First-principles data

formula  space group  case  theory  remark  result  measured
polar orthorhombic (Pca21) Hf0.5Zr0.5O2 with Cd on 3.12% of the cation sites and compensating vacancies on 1.56% of the O sites  -  unstressed, disorder represented by a single Zr16Hf15CdO63 quasirandom cell  HSE06  -  mean static relative permittivity at constant strain 22.7; static k value along the long a-axis at fixed strain 19.8; ε22^S (static) 24.0; clamped static relative permittivity along the polar axis c 24.2  -
Si(OEt)4 adsorbed on bare rutile TiO2(110)  -  molecular adsorption, coverage 0.87 nm⁻²  r2SCAN+rVV10  not checked against measurements; depends on the slab's thickness; at best metastable, as a reacted form is lower in r2SCAN+rVV10  adsorbate binding energy Eb (more negative = stronger binding) -2.14 eV  -
bond scission of adsorbed CH3C(O)2N that gives CH3C(O)O* and N* on copper (111)  -  -  harmonic transition-state theory on RPBE//rev-vdW-DF2  -  log10 of the forward rate constant in s⁻¹ at 200 °C 11.3; log10 of the forward rate constant in s⁻¹ at 300 °C 11.7; log10 of the forward rate constant in s⁻¹ at 400 °C 11.9; log10 of the reverse rate coefficient in s⁻¹ per surface site at 300 °C, for unit coverages of the reacting species -1.1  -
a-SiO2 with a surface OH coverage of 4.1 per nm²  -  reaction O-H* + SiMe3(OMe) → O-SiMe3* + MeOH (SiMe3(OMe) = methoxytrimethylsilane), slab cell with a surface area of 1.45 nm²  r2SCAN+rVV10  not checked against measurements; one patch of a glass that a learned potential made; the slab has a lower form  ΔEr for forming the adsorbed products from the non-interacting reactants -0.86 eV; reaction energy to the fully separated products, referenced to the separated reactants -0.39 eV; desorption energy of the gaseous by-product 0.47 eV  -
isolated Ga atom on substrate-free 1H-MoS2 single layer with a through-thickness S divacancy, one S atom missing from each face at the same lateral site  -  -  RPBE on r2SCAN+rVV10 geometries  the same calculation in r2SCAN+rVV10 missed its lab check  E_ads at the most favorable site, referenced to the isolated atom, positive for binding 1.78 eV; ETS − E_free atom for penetration through the sheet 1.53 eV; lowest-energy-site energy with respect to an adatom on the pristine monolayer -1.03 eV; ETS for penetration vs. adatom on the pristine sheet 2.29 eV  -
low-density amorphous structure of InGaZnO4 at 5.24 grams per cubic centimetre  -  O atom (bonded to 1 In and 2 Ga at 1.84 to 2.11 Å) (the higher in coupling of 2 such), quenched structure 1, no defects  r²SCAN  such values missed their lab check; a learned potential made the glass  ¹⁷O quadrupolar coupling constant C_Q 5.10 MHz; EFG asymmetry parameter η 0.66  -
the Σ7 (321)[-111] symmetric tilt grain boundary in L12 Al3Sc  -  -  r²SCAN  -  shortest Al–Al interatomic distance 2.51 Å; smallest distance between an aluminum atom and any scandium atom 2.75 Å; shortest Sc–Sc interatomic distance 3.16 Å  -
monoclinic HfO2  -  Ni_i  DD-RSH-CAM  a lower state may be missing; this method missed its lab check on levels  zero-phonon line energy E_ZPL for capture of a hole by the defect with charge +1 3.96 eV; E_rel (h⁺ capture at q = +1) 1.03 eV; mean energy of the phonons coupled to hole capture by a centre of charge +1 61 meV; S (Huang–Rhys, lower bound) for h⁺ capture at q = +1 17.0; classical activation energy for non-radiative capture of a hole by the defect with charge +1 2.09 eV; photoluminescence peak energy for radiative recombination of a valence-band hole with the defect in charge state +1 2.94 eV  -
intermetallic CaAuBi  F-43m  -  RPBE  without dispersion, so weakly bound layers or chains may lie too far apart  cell parameter a 7.059 Å  a = 6.851 Å (diffraction)
H-covered 3C-SiC(001)-2×1  -  band of the Si-H stretch of SiH bonded to two C and Si (2 modes per cell) at the reacting site before the step CH3(g) + H* → CH4(g) (at a surface Si atom), A_cell = 1.5 nm²  r2SCAN+rVV10  -  harmonic vibrational frequency of the band's lowest mode 2189 cm-1; harmonic vibrational frequency of the band's highest mode 2209 cm-1; harmonic frequency (E ⊥ surface) 2209 cm-1; harmonic wavenumber ν̃ probed by an in-plane electric field 2189 cm-1  -
the gas-phase ligand exchange WOCl4 + SiH2Cl2 → WH(O)Cl3 + SiHCl3  -  -  ωB97X-D3(BJ)  -  length of the reacting W–Cl bond in the first reactant 2.28 Å; Mayer's bond order for the reacting tungsten-chlorine bond in the first-listed reactant 1.10; Hirshfeld partial charge on the W atom of the first reactant 0.69 e; Si–H bond length (reacting bond, second reactant) 1.47 Å; Mayer bond order of the reacting Si-H bond in the second reactant 0.94; charge on the silicon centre in the second reactant by Hirshfeld partitioning 0.35 e  -
pristine tungsten (110) substrate  -  Si atom (bonded to 3 H and N, and to 2 W of the surface) of intact adsorbed trisilylamine, coverage 0.88 × 10¹⁴ cm⁻²  RPBE ΔSCF on r2SCAN+rVV10 geometries  its lab check passed, but had no case like this; partly dissociated, with a bond stretched by over 18%; at best metastable, as a reacted form is lower  Si 2p3/2 core-electron binding energy (CEBE) from EF on a scale anchored to one measured line 100.51 eV  -
elementary step Al(CH3)2Cl* + RhCl(CO)2* → Al(CH3)2Cl2* + Rh(CO)2* on Al/Rh-terminated RhAl(110)  -  -  harmonic transition-state theory on r2SCAN+rVV10//rev-vdW-DF2  the same calculation in rev-vdW-DF2 missed its lab check on barriers; close to its periodic image, so may depend on the cell's size; only an estimate, as no saddle converged; further bonds break past the saddle  200 °C forward rate constant per site at unit coverages, log10(k/s⁻¹) 4.7; 300 °C forward rate constant per site at unit coverages, log10(k/s⁻¹) 6.0; 400 °C forward rate constant per site at unit coverages, log10(k/s⁻¹) 7.0; log10 of the reverse rate coefficient in s⁻¹ per surface site at 300 °C, for unit coverages of the reacting species 2.4  -
regular indium–oxygen bond near the interface of amorphous SiO2 deposited on amorphous InGaZnO4 (model 2)  -  0.4 Å into the amorphous SiO2 from interface 1, total charge 0, reaction: In-O + NH3 → In-NH2 + H-O  HISS  one path at one site in one model; the bonds that change differ from those named; may include a change elsewhere in the stack; not checked against measurements  ΔE‡ (forward) 3.18 eV; Ea,rev 0.16 eV; ΔE = E_final − E_initial 3.02 eV  -
intermetallic NiAl  Pm-3m  cleavage along the (310) plane, cleaved between atomic layers 0.90 Å apart, each surface terminated by both Ni and Al  RPBE on rescaled r2SCAN geometries  not checked against measurements; may be of another magnetic state  relaxed work of separation W_sep in the 1×1 surface cell (both surfaces combined) 3.85 J/m²; sum of the unrelaxed surface energies of the two cleavage faces (γ1 + γ2) 4.05 J/m²; ideal cleavage strength (rigid separation, estimated at the opening where the r2SCAN stress peaks) 23.3 GPa  -
gas-phase dissociative electron attachment e⁻ + InEt2 → InEt + C2H5⁻  -  -  ωB97M-V//ωB97X-D3(BJ)  not checked against measurements  thermodynamic energy threshold E_thr at 0 K 1.17 eV  -